Calculations on rock-salt indium(III) nitride with mBJ yield a calculated widest gap near the Fermi level of 1.026 eV and a calculated gap between filled and empty levels of 1.026 eV. In experiments on InN (phase not stated), the band gap is 0.7 eV (approximate, revised value).
Calculations on Bi2Ge2S2Te3 (R3m) with B3PW91 yield a calculated widest gap near the Fermi level of 1.241 eV and a calculated gap between filled and empty levels of 1.241 eV.
With r2SCAN, we obtain for the S(Br) defect in hexagonal lanthanum(III) bromide (P63/m) (1 of 18 replaced) a calculated widest gap near the Fermi level of 2.201 eV and a calculated gap between filled and empty levels of 1.143 eV. As measured, undoped LaBr3 (P63/m) has an optical gap of 5.4 eV (10 K, synchrotron luminescence excitation spectra).
Calculations on the Ag(Zn) defect in stannite CZGS (I-42m) (1 of 5 replaced) with HSE06 yield a calculated widest gap near the Fermi level of 1.724 eV and a calculated gap between filled and empty levels of 0.000 eV. Experiment gives undoped Cu2ZnGeS4 (stannite, I-42m) a band gap of 2.25 eV (300 K, direct).
Calculations on InAlN2 (R3m) with SG4 yield a calculated widest gap near the Fermi level of 0.483 eV and a calculated gap between filled and empty levels of 0.483 eV. In the lab, Al0.5In0.5N (alloy, wurtzite, P63mc) shows an optical gap of 2.56 eV (film, sputtered on sapphire, degenerate n-type 10^20-10^21 cm-3, Burstein-Moss shifted).
With HSE06, we obtain for zinc-blende indium(III) arsenide (F-43m) (remark: doubtful) a calculated widest gap near the Fermi level of 0.374 eV. When it is measured, the band gap is 0.36 eV (zincblende, 300 K, direct).
With HSE06, we obtain for the I(Se) defect (next to 3 Mg and 1 Zn) in MgS4Se2Zn5 (P3m1) (1 of 6 replaced) a calculated widest gap near the Fermi level of 2.321 eV and a calculated gap between filled and empty levels of 0.000 eV.
Calculations on the As(Sb) defect in ordered InP0.75Sb0.25 (Amm2) (1 of 4 replaced) with B3PW91 yield a calculated widest gap near the Fermi level of 0.958 eV and a calculated gap between filled and empty levels of 0.958 eV.
Calculations on the V(As)[0] defect in AsBaCuS4 (I-4) (supercell of 28 atoms) with LDA (remark: doubtful: the moment doesn't fit the electron count, so bands are partly filled on this k-mesh) yield a calculated widest gap near the Fermi level of 1.064 eV and a calculated gap between filled and empty levels of 0.000 eV.
With HSE06, we obtain for the Sn(V) defect in palmierite-type strontium orthovanadate (x_Sn = 12.5%) (remark: doubtful: the cells may be in different spin or electronic states, so their differences needn't come from the stated change) a calculated widest gap near the Fermi level of 4.146 eV. As measured, undoped Sr3V2O8 (R-3m) has a band gap of 3.75 eV (powder, UV-vis diffuse reflectance).
Calculations on the H(i)[0] defect in I (elemental iodine) (P2/c) (supercell of 32 atoms) with DD-RSH-CAM (remark: doubtful) yield a calculated widest gap near the Fermi level of 0.735 eV and a calculated gap between filled and empty levels of 0.735 eV. Experimentally, undoped I (Cmce) has a band gap of 1.3 eV.
With evGW0@r2SCAN, we obtain for stibnite antimony(III) sulfide (Pnma) a calculated widest gap near the Fermi level of 1.657 eV and a calculated gap between filled and empty levels of 1.657 eV. As measured, it has a band gap of 1.7 eV (orthorhombic stibnite, single crystal, optical absorption).
Calculations on In2Ga2S3Te (P3m1) with HSE06+D3(BJ) yield a calculated widest gap near the Fermi level of 1.162 eV and a calculated gap between filled and empty levels of 1.162 eV.
Calculations on La substituting for Ti in TiS3 (P21/m) (1 in 8) with LDA yield a calculated widest gap near the Fermi level of 0.352 eV and a calculated gap between filled and empty levels of 0.000 eV. In the lab, undoped TiS3 (P21/m) shows a band gap of 1.3 eV.
With HSE06, we obtain for a two-dimensional crystal of BiSbSeTe2 a calculated widest gap near the Fermi level of 1.166 eV and a calculated gap between filled and empty levels of 1.166 eV.
Calculations on Cl5Fr2MoO (I4mm) with PBEsol (remark: doubtful) yield a calculated widest gap near the Fermi level of 0.989 eV.
With PBEsol, we obtain for the Si(Al) defect in ordered Sc0.5Ga0.25Al0.25N (Cm) (1 of 4 replaced) (remark: doubtful: the moment doesn't fit the electron count, so bands are partly filled on this k-mesh) a calculated widest gap near the Fermi level of 1.865 eV and a calculated gap between filled and empty levels of 0.000 eV.
With DD-PBE0, we obtain for a neutral Br interstitial in NaSrLaBr6 (P3) (27-atom cell) a calculated widest gap near the Fermi level of 2.700 eV, a calculated gap between filled and empty levels of 2.667 eV, a net spin moment of the cell of 1 μB and a largest spin moment on one atom of 0.478 μB.
Calculations on the Cd(Zn) defect (site 2 of 2) in ordered Hg0.25Zn0.75Se (Pmn21) (x_Cd = 4.17%) with HSE06 yield a calculated widest gap near the Fermi level of 1.585 eV and a calculated gap between filled and empty levels of 1.585 eV.
Calculations on the V(Ca)[0] defect (next to 2 Se and 4 Te) in ordered CaSe0.5Te0.5 (P4/mmm) (supercell of 32 atoms) with HSE06 yield a calculated widest gap near the Fermi level of 2.316 eV and a largest spin moment on one atom of 0.177 μB.
With r2SCAN, we obtain for the S(O) defect in Ba2LaTaO6 (barium lanthanum tantalum oxide) (R-3) (1 of 18 replaced) a calculated widest gap near the Fermi level of 3.276 eV and a calculated gap between filled and empty levels of 3.276 eV.
Calculations on GeMoO5Sr (C2/c) with HISS (remark: doubtful) yield a calculated widest gap near the Fermi level of 2.302 eV.
With r2SCAN, we obtain for the Cl(I) defect in Ba2I2MgS2 (I4/mmm) (1 of 18 replaced) a calculated widest gap near the Fermi level of 2.807 eV and a calculated gap between filled and empty levels of 2.807 eV.
With r2SCANh, we obtain for BBaSe4Y (P21/m) a calculated widest gap near the Fermi level of 2.268 eV and a calculated gap between filled and empty levels of 2.268 eV.
With PBEsol, we obtain for the V(Sc)[0] defect (site 1 of 3) in ordered Sc0.375In0.125Al0.5N (Cm) (supercell of 32 atoms) a calculated widest gap near the Fermi level of 1.533 eV and a calculated gap between filled and empty levels of 0.000 eV.
With TASK, we obtain for the Cs(K) defect in KReO4 (potassium tetraoxorhenate(VII)) (C2/c) (1 of 4 replaced) a calculated widest gap near the Fermi level of 4.903 eV and a calculated gap between filled and empty levels of 4.903 eV.
With PBEsol, we obtain for the C(N) defect (site 3 of 3) in ordered Sr0.5Ca0.5TiN2 (P4mm) (1 of 16 replaced) a calculated widest gap near the Fermi level of 0.568 eV and a calculated gap between filled and empty levels of 0.000 eV.
Calculations on the V(Sb)[0] defect in FrO3Sb (P-1) (supercell of 30 atoms) with PBEsol (remark: doubtful: the cell isn't fully relaxed) yield a calculated widest gap near the Fermi level of 1.764 eV and a calculated gap between filled and empty levels of 0.236 eV.
Calculations on the Sr(Mg) defect in geikielite (magnesium metatitanate) (R-3) (1 of 14 replaced) with mBEEF yield a calculated widest gap near the Fermi level of 4.034 eV and a calculated gap between filled and empty levels of 4.034 eV. Measurements on undoped MgTiO3 (R-3) find a band gap of 3.7 eV (298 K).
With r2SCAN, we obtain for the Li(Si) defect in SiO2 (silicon dioxide) (I-42d) (x_Li = 25%) a calculated widest gap near the Fermi level of 4.088 eV and a calculated gap between filled and empty levels of 0.000 eV. As measured, undoped SiO2 (phase not stated) has a band gap of 9.0 eV (indirect).
With HISS, we obtain for Br substituting for O (site 3 of 3) in thortveitite (Sc2Si2O7) (C2/m) (1 in 21) a calculated widest gap near the Fermi level of 5.226 eV, a calculated gap between filled and empty levels of 1.732 eV, a net spin moment of the cell of 1 μB and a largest spin moment on one atom of 0.368 μB.
Calculations on the V(Cl)[0] defect (site 1 of 2) in KCaCl3 (potassium calcium trichloride) (Cmcm) (supercell of 30 atoms) with HSE06 yield a calculated widest gap near the Fermi level of 4.683 eV, a calculated gap between filled and empty levels of 1.195 eV, a net spin moment of the cell of 1 μB and a largest spin moment on one atom of 0.041 μB.